Computed values

Sc₃Ni₄Si₄ [No. 71] by DFT (r2SCAN) -> ΔEf -0.86 eV atom⁻¹
Sm₄N [No. 221] by the Hubbard-I limit (on PBEsol, with multiplets scaled to measurement) -> position of the empty 4f level relative to EF 1.00 eV, lanthanide valence in the Hubbard-I approximation 3
Si₃O₄BrCl₃ [No. 5] by PBE0 -> net magnetization 0.00 μB per atom
Lu(OH)F2 [Pnma] by DFT (PBE) -> ΔEf -2.96 eV atom⁻¹
Pb₂MgIrO₆ [No. 12] by DFT (r2SCAN) -> ΔEf -1.44 eV atom⁻¹
LuNi₄In [No. 216] by DFT (r2SCAN) -> calculated energy gap 0.00 eV
NaLiSb2O4 [Pc] by DFT (r2SCAN) -> volume 17.4 Å³/atom
K₄Tl₂SCl₄ [No. 128] by DFT (r2SCAN) -> ε∞ (r2SCAN) 3.97
Cr2MnP [I-42m] by DFT (PBE) -> volume 11.4 Å³/atom
Ra₂HgAs₂ [No. 72] by r2SCAN+rVV10 -> shear modulus G 16 GPa, E 42 GPa
rock-salt nickel oxide by PBEsol+DMFT at 600 K -> DMFT magnetic-ion character of the band-edge states (lesser of the two edge values, 0 if there is no gap or a broad band defines it) 0.0 %
Cs2CuInCl6 [P4/mmm] by hybrid DFT (HSE06) -> calculated direct gap Eg^dir 1.16 eV
CsAu [Fm-3m] by DFT (r2SCAN) -> net magnetization 0.00 μB per atom
Fe₄OsRh₃ [No. 229] by DFT (r2SCAN) (remark: the magnetic order is undecided) -> net magnetization 2.25 μB per atom
YThPSe3 [P21/m] by r2SCAN+rVV10 -> ΔEf -1.81 eV atom⁻¹
NaAlS₂ [No. 166] by the RPA on the volume (on PBEsol's orbitals) -> volume in the random-phase approximation 17.79 Å³/atom
Mo2RuB2 [P4/mbm] by DFT (r2SCAN) -> K0 320 GPa
TlCdO₂Cl [No. 59] by rev-vdW-DF2 -> ΔEf -0.89 eV atom⁻¹
LiLuZnAs2 [P3m1] by hybrid DFT (HSE06) -> calculated direct gap Eg^dir 1.73 eV
BaNi₂(PO₄)₂ [No. 148], transition: Néel by r2SCAN fit to orders -> Curie-Weiss temperature from energy mapping -34 K, magnon bandwidth from energy mapping 9 meV, magnon velocity vm by energy-mapping analysis 5.3 km s⁻¹
AgPdF₆ [No. 2] by r2SCAN+rVV10 -> volume 12.8 Å³/atom
V₃Sn [No. 63] by DFT (r2SCAN) -> ΔEf -0.10 eV atom⁻¹ [expt.: V3Sn (cubic, Pm-3n): formation enthalpy = -66.9 kJ/mol (298 K)]
Ba₂Ir₄B [No. 216], NM calculation by DFT (r2SCAN) -> volume 20.7 Å³/atom
ZrCoGa [No. 189] by DFT (PBE) -> K0 147 GPa